Simulation summary

compound  symmetry  case  theory  remark  result  experiment
trigonal HfZrTiSe6  P312  two-dimensional crystal, layer number N = 1  PBE+D3(BJ)  -  mean nearest-neighbor separation 2.603 angstrom; thickness between the outermost atoms 3.162 angstrom; unit cell dimension a 6.342 angstrom  -
rhombohedral Hf3S5Se  R3  two-dimensional crystal, layer number N = 1  DFT (PBEsol)  -  E_vac − E_VBM 6.2 eV  -
orthorhombic Zr3WCo2Si3  Amm2  -  PW91  -  mean atomic volume 16 Å3/atom  -
rock-salt strontium monoxide  Fm-3m  (0 0 1) face, film thickness 7.8 Å  LAK  -  calculated minimum direct energy gap 2.640 eV  bulk SrO (NaCl type, Fm-3m): smallest direct gap 5.79 eV (single crystal, 2 K, direct gap at X point)
rhombohedral Sb2STe2  R3m  two-dimensional crystal, 2L  HSE06 hybrid DFT  doubtful  conduction band minimum below the vacuum level 3.8 eV  -
tetragonal Zr3GeO8  I-42m  -  DFT (PBE)  -  calculated energy gap 4.2 eV  -
trigonal Cd6SeS5  P31m  -  PBEsol+D3  -  directional harmonic mean hole mass ⟨1/mh*⟩⁻¹ 0.325 m₀; ΔE_mix vs. P63mc CdSe and P63mc CdS 1.037 meV atom⁻¹  -
trigonal Ti2CN  P-3m1  -  PET-MAD-S 1.6 (machine-learned potential)  -  mean atomic volume 10 Å3/atom  -
orthorhombic NbMo3S8  Pmm2  P_S center (site 1 of 4), 1 out of 16  PBE+D3(BJ)  -  unit cell dimension a 3.188 angstrom; length of lattice vector b 11.86 angstrom; c-axis length 5.526 angstrom; average distance from the dopant site to its 3 nearest neighbors 2.434 angstrom; relative variation of the volume per atom -0.477 %  -
hexagonal W2CSi  P-6m2  -  SCAN  -  calculated energy gap 0.0 eV  -
normal spinel magnesium orthostannate  -  -  DFT (PBE)  -  mean atomic volume 12 Å3/atom  -
cubic KSF  -  V_K[0] center, 36 atoms per supercell  PBE+D3  -  total magnetic moment per cell 0.999 μB; highest spin magnetic moment among all atomic sites 0.049 μB  -
monoclinic ordered Mg0.6Zn0.4O  C2/m  -  SevenNet-0 (machine-learned potential)  without LO-TO splitting  maximum zone-center phonon frequency (no LO-TO splitting) 542 cm⁻¹  -
rhombohedral IrCo3Si4  R3  Pt_Ir center, 1 out of 4  r2SCAN meta-GGA  doubtful: it includes the strain energy of another functional's geometry  substitution energy 0.6 eV  -
monoclinic LaYNb2O8  C2  H_O center (site 1 of 4), doped with 6.25% hydrogen  revPBE  doubtful  total magnetic moment per cell 1 μB; highest spin magnetic moment among all atomic sites 0.240 μB  -
rhombohedral AgCd  R-3m  -  DFT-LDA  -  mean atomic volume 17 Å3/atom  AgCd (Pm-3m): volume 18.46 Å³/atom (diffraction)
tetragonal CoRhCu2Al8  P422  -  DFT (PBEsol)  -  density of states N(E) averaged over approximately EF ± 0.4 eV 0.452 states/eV per atom; ΔE_mix vs. I422 RhCuAl4 and I422 CoCuAl4 -0.481 meV atom⁻¹  -
C54 titanium disilicide  Fddd  As_Si center, biaxial ε∥ = +2.4% on (001), doping level 1/24  DFT (PBE)  -  density of states N(E) averaged over approximately EF ± 0.4 eV 0.350 states/eV per atom  -
MgZn2Te3  -  (100)-cut slab, slab thickness ca. 11 Å, Miller indices {110} in the underlying cubic lattice, Se substitution at the outermost Te positions  DFT-LDA  -  conduction band minimum below the vacuum level 3.9 eV  -
rhombohedral AsSbSe2Te  R3m  two-dimensional crystal, layer number N = 1  DFT-LDA  doubtful  conduction band minimum below the vacuum level 4.7 eV  -
rhombohedral AuCu3OS  R3m  Se_S center, 1 out of 4  HSE06 hybrid DFT  -  calculated max. energy gap near EF 2.404 eV; calculated ε(lowest unoccupied) − ε(highest occupied) 2.404 eV  -
orthorhombic NbPdSi  Pnma  (0 0 1) face, film thickness 7.5 Å  PET-OMAD-S (machine-learned potential)  -  γ_surf 2.3 J/m^2  -
hexagonal WS2 (tungsten(IV) sulfide)  P6_3/mmc  two-dimensional crystal, 3L  PET-MAD-S 1.6+D3(BJ) (machine-learned potential)  -  cleaving energy 0.5 J/m^2  -
orthorhombic ordered Sn0.5Si0.5O2  C222_1  -  DFT (PBE)  -  speed of sound (shear waves, polycrystal) 2.283 km/s; Debye temperature ΘD from the average sound velocity 284.7 K  -